First-principles data

Within DFT (LDA), monoclinic In5Al3N8 (C2/m) (biaxial ε∥ = -0.5%, (010) plane) is found to have a calculated minimum direct band gap of 1.269 eV. orthorhombic PbCaZr2O6 (Cmmm) was studied in r2SCAN+rVV10, where its B0 equals 166 GPa. Within DFT (LDA), grattarolaite (Fe3PO7) (R3m) (remark: not the ground state) is found to have a largest on-site spin moment of 4.152 Bohr magnetons. Experimentally, it has an ordered moment of 4.3 μB (rhombohedral, non-centrosymmetric, powder, for Fe). Within DFT (r2SCAN), monoclinic In3AlN4 (Pm) (biaxial ε∥ = -1.5%, (100) plane) is found to have a lattice parameter a of 5.614 Å, a unit-cell edge length b of 3.368 Å, a c-axis length of 5.882 Å, a ρ of 6.382 g/cc, a mean NN distance of 2.009 Å and a min. N–1NN distance of 1.883 Å. Within DFT (PBEsol), HfGe2 (Cmcm) is found to have a density of electronic states g(E) within roughly 0.2 eV on either side of the Fermi level of 0.269 states/eV per atom. Within DFT (PBEsol), monoclinic Pb3Hg2Te5 (C2/m) is found to have a min. Pb–1NN distance of 3.167 Å and a first-shell Pb bond distance (max.) of 3.190 Å. Within DFT (LDA), trigonal Ga3NAs2 (P3m1) is found to have a ρ of 5.656 g/cc, a mean NN distance of 2.183 Å, a lattice parameter a of 3.710 Å, a c-axis length of 9.186 Å and a N-site bond length averaged over the 4 nearest neighbours of 2.130 Å. monoclinic CdAsTe3 (C2/m) (biaxial ε∥ = -3%, (001) plane) was studied in PBE+D3(BJ), where its density of electronic states g(E) within roughly 0.2 eV on either side of the Fermi level equals 0.276 states/eV per atom and its average in-plane stress (tensile positive) equals -1.936 GPa. CuAgAl2Se4 (I-4) (+2% biaxial strain in the (001) plane) was studied in DFT (PBEsol), where its calculated E_gap equals 0.84 eV. Within PBE+D3(BJ), tetragonal MgSn5O6 (P4mm) is found to have a formation energy per atom of -1.51 eV per atom. Within DFT (r2SCAN), orthorhombic ScPb2NbO6 (Pmm2) (uniaxial strain ∥ [010]: +1.5%) is found to have an elastic strain energy of 1.558 meV/atom and an axial stress under uniaxial loading (tensile positive) of 2.533 GPa. Within MS2, CsCl-type AgZn (biaxial ε∥ = +1%, (001) plane) is found to have a density of electronic states g(E) within roughly 0.2 eV on either side of the Fermi level of 0.243 states/eV per atom and an average Fermi velocity of 14.09 10⁵ m/s. orthorhombic Ni2CoIn3 (Cmmm) was studied in DFT (r2SCAN), where its volume per atom equals 17.0 Å3/atom. Within HSE06@PBE, Zn2GeSiN4 (P21) is found to have a calculated minimum direct band gap of 3.944 eV. Within PBE0, orthorhombic SiGe7 (Pmm2) ((100) biaxial strain, ε∥ = +2%, ε⊥ = 0) (remark: doubtful: the run may have ended in a false, metastable or unconverged electronic or spin state) is found to have a calculated E_gap of 0.50 eV. Within DFT (PBEsol), osbornite (TiN) is found to have a B0 of 302 GPa. Experiment gives TiN (Fm-3m) a bulk modulus of 282 GPa (powder, radial X-ray diffraction in a diamond-anvil cell at 54.7 degrees).